Calculated properties

Na₄Br₃Cl in Pm3̄m, No. 221 / PBEsol / B_0: 23 GPa
Al₄Os₃Co in Im3̄m, No. 229 / PET-OMAD-S (machine-learned potential) / B_0: 223 GPa
rock-salt KCl in Fm3̄m, No. 225, at 2 GPa / PBEsol / B_0: 28 GPa; vs experiment: KCl (Fm-3m) at ambient pressure: bulk modulus 17.3 GPa (298 K, isothermal bulk modulus)
body-centered cubic W / PBEsol / B_0: 327 GPa; vs experiment: bulk modulus 310 GPa (bcc)
Ru2GeSi in P4/mmm / PBEsol / B_0: 255 GPa
AlFe₂V in Fm3̄m, No. 225 / PET-OMAD-S (machine-learned potential) / B_0: 223 GPa
rock-salt RbF in Fm-3m, at 2 GPa / PBEsol / B_0: 39 GPa; vs experiment: RbF (NaCl structure, Fm-3m) at ambient pressure: bulk modulus 27.72 GPa (298 K, from single-crystal elastic constants)
lime (CaO) / PET-OMAD-S (machine-learned potential) / B_0: 110 GPa; vs experiment: bulk modulus 114 GPa (rocksalt, adiabatic)
cubic InP in F4̄3m, No. 216 / PBEsol / B_0: 67 GPa; vs experiment: bulk modulus 71 GPa (from measured elastic constants)
C15 Ni₂Hf / PBEsol / B_0: 197 GPa
BaCl2 in Fm-3m, on the lattice of SrCl2 / PET-OMAD-S+D3(BJ) (machine-learned potential) / B_0: 65 GPa; vs experiment: unstrained BaCl2 (Pnma): bulk modulus 47.2 GPa
rock-salt HfC in Fm3̄m, No. 225 / PBEsol / B_0: 255 GPa; vs experiment: bulk modulus 242 GPa (room-temperature experiment of Brown et al. 1966)
rock-salt ScN, at 3 GPa / PBEsol / B_0: 226 GPa; vs experiment: ScN (Fm-3m): bulk modulus 221 GPa (powder, synchrotron XRD in a diamond anvil cell to 53.9 GPa)
zinc-blende ZnS in F4̄3m, No. 216 / PBEsol / B_0: 80 GPa; vs experiment: bulk modulus 75.2 GPa (sphalerite)
SiSn in P3m1 / PET-OMAD-S (machine-learned potential) / B_0: 57 GPa
WGe₂Ru in Fm3̄m, No. 225 / PBEsol / B_0: 226 GPa
marcasite FeTe₂ / PBEsol / B_0: 111 GPa
Mo₃Ti in P4/mmm, No. 123 / r2SCAN / B_0: 223 GPa
MgGeN₂ in I4̄2d, No. 122 / PBEsol / B_0: 157 GPa
RuPdGe in F4̄3m, No. 216 / PBEsol / B_0: 194 GPa
alpha-Ga₂O₃ / PBEsol / B_0: 219 GPa; vs experiment: bulk modulus 220 GPa (powder, synchrotron X-ray diffraction in a diamond-anvil cell)
RhIr₃ in Pm3̄m, No. 221 / PET-OMAD-S (machine-learned potential) / B_0: 367 GPa
Mo₂TaTi in P4mm, No. 99 / PBEsol / B_0: 205 GPa
TaNbN₂ in P3̄m1, No. 164 / MACE-MPA-0 (machine-learned potential) / B_0: 394 GPa
Y2ScGaN4 in R-3m / PET-OMat-S (machine-learned potential) / B_0: 168 GPa
rock-salt BaTe / rev-vdW-DF2 / B_0: 30 GPa; vs experiment: bulk modulus 35.8 GPa
B₂NP in Pmc2₁, No. 26 / PBEsol / B_0: 236 GPa
C15 Rh₂Lu in Fd3̄m, No. 227 / PBEsol / B_0: 184 GPa
ScNi in Pm-3m, at 12 GPa / PBEsol / B_0: 165 GPa
Zn₅Sr in P6/mmm, No. 191 / PBEsol / B_0: 66 GPa
NaCl-type LaS / r2SCAN / B_0: 85 GPa; vs experiment: bulk modulus 89 GPa
MgO in Fm-3m / PBE / B_0: 153 GPa; vs experiment: bulk modulus 162 GPa (halite)